| formula | space group | theory | remark | result | experiment |
|---|---|---|---|---|---|
| Ca3MgSi2 | Pn-3m | MACE-MPA-0+D3(BJ) (machine-learned potential) | - | Voigt–Reuss–Hill shear modulus 22.96 GPa; polycrystalline Young's modulus (Hill) 58.63 GPa; highest zone-center phonon frequency of the computed cell 251.9 cm-1; mixing energy relative to Mg2Si and Ca2Si in the Fm-3m structure 30.21 meV/atom; Poisson's ratio (Voigt–Reuss–Hill average) 0.277; longitudinal wave velocity of the polycrystalline aggregate 6.025 km/s | - |
| HgZnSeTe | R3m | r2SCAN+D3(BJ) | - | Voigt–Reuss–Hill shear modulus 18.60 GPa; polycrystalline Young's modulus (Hill) 49.85 GPa; second-order elastic constant C11 81.34 GPa; second-order elastic constant C12 38.61 GPa; second-order elastic constant C13 34.52 GPa; second-order elastic constant C33 90.76 GPa | - |
| AuCu2AsSeS3 | Cm | PET-OMat-S (machine-learned potential) | - | Voigt–Reuss–Hill shear modulus 14.53 GPa; polycrystalline Young's modulus (Hill) 40.52 GPa; highest zone-center phonon frequency of the computed cell 297.6 cm-1; mixing energy relative to AuCu2AsS4 and AuCu2AsSe4 in the P-42m structure 3.747 meV/atom | - |
| Rb2BiSbAl2O7 | P3m1 | SevenNet-0 (machine-learned potential) | - | Voigt–Reuss–Hill shear modulus 16.15 GPa; polycrystalline Young's modulus (Hill) 42.62 GPa; highest zone-center phonon frequency of the computed cell 910.6 cm-1; mixing energy relative to Rb2Sb2Al2O7 and Rb2Bi2Al2O7 in the P-3m1 structure -2.957 meV/atom; Poisson's ratio (Voigt–Reuss–Hill average) 0.319; longitudinal wave velocity of the polycrystalline aggregate 3.706 km/s | - |
| Li3NbTeS3 | R3m | PET-OMAD-S (machine-learned potential) | - | Voigt–Reuss–Hill shear modulus 5.29 GPa; polycrystalline Young's modulus (Hill) 13.43 GPa; highest zone-center phonon frequency of the computed cell 471.5 cm-1; mixing energy relative to Li3NbS4 and Li3NbTe4 in the P-43m structure -7.239 meV/atom; Poisson's ratio (Voigt–Reuss–Hill average) 0.270; longitudinal wave velocity of the polycrystalline aggregate 2.611 km/s | - |
| ordered Hf0.5Zr0.5Cl4 | P2 | PET-OMat-S+D3(BJ) (machine-learned potential) | - | Voigt–Reuss–Hill shear modulus 6.07 GPa; polycrystalline Young's modulus (Hill) 15.45 GPa; highest zone-center phonon frequency of the computed cell 392.7 cm-1; mixing energy relative to HfCl4 and ZrCl4 in the P2/c structure -0.387 meV/atom; Poisson's ratio (Voigt–Reuss–Hill average) 0.273 | - |
| Ge5C3 | P-43m | GGA-PBE | - | Voigt–Reuss–Hill shear modulus 93.59 GPa; polycrystalline Young's modulus (Hill) 223.3 GPa; highest zone-center phonon frequency of the computed cell 582.2 cm-1; mixing enthalpy (reference states: C and Ge, both in space group Fd-3m) 600.9 meV/atom; empirical Vickers hardness estimate 14.13 GPa; longitudinal wave velocity of the polycrystalline aggregate 6.630 km/s | - |
| diamond cubic Si | Fd-3m | GGA-PBEsol | - | Voigt–Reuss–Hill shear modulus 61.19 GPa; polycrystalline Young's modulus (Hill) 150.7 GPa; second-order elastic constant C11 156.1 GPa; second-order elastic constant C12 62.38 GPa; second-order elastic constant C44 73.14 GPa; Poisson's ratio (Voigt–Reuss–Hill average) 0.232 | shear modulus 66.5 GPa, Young's modulus 160 GPa (298 K), C11 167.4 GPa (single crystal, 298 K), C12 63.9 GPa (diamond, single crystal, pure), C44 79.5 GPa (diamond cubic, single crystal, 300 K, picosecond acoustics phonon imaging), Poisson's ratio 0.23 (substrate, approximate) |
| ordered CdSe0.75S0.25 | P-43m | Stillinger-Weber (force field) | - | Voigt–Reuss–Hill shear modulus 33.47 GPa; polycrystalline Young's modulus (Hill) 83.56 GPa; mixing energy relative to CdSe and CdS in the F-43m structure 3.546 meV/atom; Poisson's ratio (Voigt–Reuss–Hill average) 0.248; longitudinal wave velocity of the polycrystalline aggregate 4.249 km/s; aggregate shear-wave velocity V_S 2.459 km/s | - |
| ordered Al0.5Ga0.5As | P4/mmm | GFN1-xTB (tight binding) | - | Voigt–Reuss–Hill shear modulus 28.63 GPa; polycrystalline Young's modulus (Hill) 76.55 GPa; mixing energy relative to AlAs and GaAs in the Fm-3m structure -15.82 meV/atom; Poisson's ratio (Voigt–Reuss–Hill average) 0.337; longitudinal wave velocity of the polycrystalline aggregate 4.519 km/s; aggregate shear-wave velocity V_S 2.240 km/s | - |
| La2ScInO6 | P2_1/c | SevenNet-0 (machine-learned potential) | - | Voigt–Reuss–Hill shear modulus 59.45 GPa; polycrystalline Young's modulus (Hill) 156.3 GPa | - |
| FeNiAs4 | R-3m | PET-OMat-S (machine-learned potential) | - | Voigt–Reuss–Hill shear modulus 33.30 GPa; polycrystalline Young's modulus (Hill) 91.86 GPa; second-order elastic constant C11 168.6 GPa; second-order elastic constant C12 98.94 GPa; second-order elastic constant C13 111.7 GPa; second-order elastic constant C33 158.7 GPa | - |
| Ga2In2AsSb3 | Cm | PET-OMat-S (machine-learned potential) | - | Voigt–Reuss–Hill shear modulus 23.25 GPa; polycrystalline Young's modulus (Hill) 59.06 GPa; highest zone-center phonon frequency of the computed cell 214.7 cm-1; Poisson's ratio (Voigt–Reuss–Hill average) 0.270; empirical Vickers hardness estimate 3.510 GPa; longitudinal wave velocity of the polycrystalline aggregate 3.718 km/s | - |
| PbSnSTe | R3m | PET-OMAD-S (machine-learned potential) | doubtful: the cell is unstable against strain in DFT | Voigt–Reuss–Hill shear modulus 22.69 GPa; polycrystalline Young's modulus (Hill) 58.51 GPa; second-order elastic constant C11 75.62 GPa; second-order elastic constant C12 26.83 GPa; second-order elastic constant C13 38.12 GPa; second-order elastic constant C33 59.39 GPa | - |
| In2Ga2P3As | Cmm2 | MACE-MPA-0 (machine-learned potential) | - | Voigt–Reuss–Hill shear modulus 32.65 GPa; polycrystalline Young's modulus (Hill) 84.70 GPa; Poisson's ratio (Voigt–Reuss–Hill average) 0.297; empirical Vickers hardness estimate 4.930 GPa; longitudinal wave velocity of the polycrystalline aggregate 4.978 km/s; aggregate shear-wave velocity V_S 2.675 km/s | - |
| MgCdSSe | P3m1 | GGA-PBEsol | - | Voigt–Reuss–Hill shear modulus 15.84 GPa; polycrystalline Young's modulus (Hill) 43.24 GPa; second-order elastic constant C11 76.53 GPa; second-order elastic constant C12 45.43 GPa; second-order elastic constant C13 38.49 GPa; second-order elastic constant C33 80.87 GPa | - |
| Au3NbSeS3 | R3m | PET-OMAD-S (machine-learned potential) | - | Voigt–Reuss–Hill shear modulus 22.22 GPa; polycrystalline Young's modulus (Hill) 56.30 GPa; highest zone-center phonon frequency of the computed cell 378.0 cm-1 | - |
| β-mercuric sulfide | - | GGA-PBEsol | doubtful | Voigt–Reuss–Hill shear modulus 13.78 GPa; polycrystalline Young's modulus (Hill) 38.41 GPa; second-order elastic constant C11 68.61 GPa; second-order elastic constant C12 56.06 GPa; second-order elastic constant C44 23.16 GPa; Poisson's ratio (Voigt–Reuss–Hill average) 0.394 | C11 81.3 GPa (cubic), C12 62.2 GPa (β, 300 K), C44 26.4 GPa (cubic) |
| Ag3Sb | Pm-3m | PET-OMat-S (machine-learned potential) | - | Voigt–Reuss–Hill shear modulus 23.67 GPa; polycrystalline Young's modulus (Hill) 64.42 GPa; mixing enthalpy (reference states: Ag and Sb, both in space group Fm-3m) -69.12 meV/atom | - |
| ordered Ta0.5Nb0.5P | Imm2 | GGA-PBEsol | - | Voigt–Reuss–Hill shear modulus 119.8 GPa; polycrystalline Young's modulus (Hill) 302.2 GPa | - |
| Hf2NbTi2C5 | Imm2 | MACE-MPA-0 (machine-learned potential) | - | Voigt–Reuss–Hill shear modulus 189.2 GPa; polycrystalline Young's modulus (Hill) 458.3 GPa; Poisson's ratio (Voigt–Reuss–Hill average) 0.211; longitudinal wave velocity of the polycrystalline aggregate 7.665 km/s; aggregate shear-wave velocity V_S 4.640 km/s; Debye temperature from elastic wave velocities 677.6 K | - |
| In3Al2GaS2Se4 | Cm | SevenNet-l3i5+D3(BJ) (machine-learned potential) | - | Voigt–Reuss–Hill shear modulus 11.76 GPa; polycrystalline Young's modulus (Hill) 30.81 GPa; highest zone-center phonon frequency of the computed cell 373.5 cm-1; mixing energy relative to In3Ga3S2Se4 and In3Al3S2Se4 in the Cm structure -4.120 meV/atom | - |
| LaYH6O6 | P-6 | SevenNet-0 (machine-learned potential) | doubtful: the cell is unstable against strain in DFT | Voigt–Reuss–Hill shear modulus 13.45 GPa; polycrystalline Young's modulus (Hill) 37.69 GPa; Poisson's ratio (Voigt–Reuss–Hill average) 0.401 | - |
| Ba2SrSn3O9 | P-3m1 | MACE-MPA-0 (machine-learned potential) | - | Voigt–Reuss–Hill shear modulus 83.12 GPa; polycrystalline Young's modulus (Hill) 206.8 GPa; highest zone-center phonon frequency of the computed cell 710.3 cm-1; mixing energy relative to BaSnO3 and SrSnO3 in the Pm-3m structure 1.737 meV/atom | - |
| ordered Sn0.2Si0.3Ge0.5 | Imm2 | GFN1-xTB (tight binding) | - | Voigt–Reuss–Hill shear modulus 31.95 GPa; polycrystalline Young's modulus (Hill) 83.34 GPa; Poisson's ratio (Voigt–Reuss–Hill average) 0.304; empirical Vickers hardness estimate 4.825 GPa | - |
| zinc-blende aluminium phosphide | F-43m | GFN1-xTB (tight binding) | - | Voigt–Reuss–Hill shear modulus 36.68 GPa; polycrystalline Young's modulus (Hill) 92.86 GPa; second-order elastic constant C11 99.19 GPa; second-order elastic constant C12 49.50 GPa; second-order elastic constant C44 47.64 GPa; highest zone-center phonon frequency of the computed cell 368.5 cm-1 | - |
| ordered Sn0.125Si0.375Ge0.5 | P-43m | GGA-PBEsol | - | Voigt–Reuss–Hill shear modulus 47.92 GPa; polycrystalline Young's modulus (Hill) 117.6 GPa; mixing energy relative to SiGe and SnGe in the F-43m structure 36.60 meV/atom; Poisson's ratio (Voigt–Reuss–Hill average) 0.227; empirical Vickers hardness estimate 7.236 GPa; longitudinal wave velocity of the polycrystalline aggregate 5.508 km/s | - |
| HfTi3NbN5 | Imm2 | MACE-MPA-0 (machine-learned potential) | - | Voigt–Reuss–Hill shear modulus 127.6 GPa; polycrystalline Young's modulus (Hill) 328.4 GPa; Poisson's ratio (Voigt–Reuss–Hill average) 0.287; longitudinal wave velocity of the polycrystalline aggregate 7.400 km/s; aggregate shear-wave velocity V_S 4.047 km/s; Debye temperature from elastic wave velocities 616.8 K | - |
| ZrTiInN | P-6m2 | SevenNet-0 (machine-learned potential) | - | Voigt–Reuss–Hill shear modulus 43.42 GPa; polycrystalline Young's modulus (Hill) 118.2 GPa; second-order elastic constant C11 198.7 GPa; second-order elastic constant C12 113.0 GPa; second-order elastic constant C13 112.7 GPa; second-order elastic constant C33 197.5 GPa | - |
| TaZr3Si4 | Pm | MACE-MPA-0 (machine-learned potential) | - | Voigt–Reuss–Hill shear modulus 105.4 GPa; polycrystalline Young's modulus (Hill) 259.6 GPa; highest zone-center phonon frequency of the computed cell 381.0 cm-1; Poisson's ratio (Voigt–Reuss–Hill average) 0.231; longitudinal wave velocity of the polycrystalline aggregate 6.598 km/s; aggregate shear-wave velocity V_S 3.901 km/s | - |
| Li3PSe2S2 | Fmm2 | PET-OMat-S+D3(BJ) (machine-learned potential) | - | Voigt–Reuss–Hill shear modulus 10.99 GPa; polycrystalline Young's modulus (Hill) 29.82 GPa; highest zone-center phonon frequency of the computed cell 513.0 cm-1; mixing energy relative to Li3PS4 and Li3PSe4 in the I-42m structure 4.191 meV/atom | - |
| Ga10AlSbP12 | P1 | GFN1-xTB (tight binding) | - | Voigt–Reuss–Hill shear modulus 24.18 GPa; polycrystalline Young's modulus (Hill) 64.29 GPa; highest zone-center phonon frequency of the computed cell 397.6 cm-1; mixing energy relative to Ga5AlP6 and Ga5SbP6 in the Cm structure 5.753 meV/atom; Poisson's ratio (Voigt–Reuss–Hill average) 0.330; longitudinal wave velocity of the polycrystalline aggregate 5.063 km/s | - |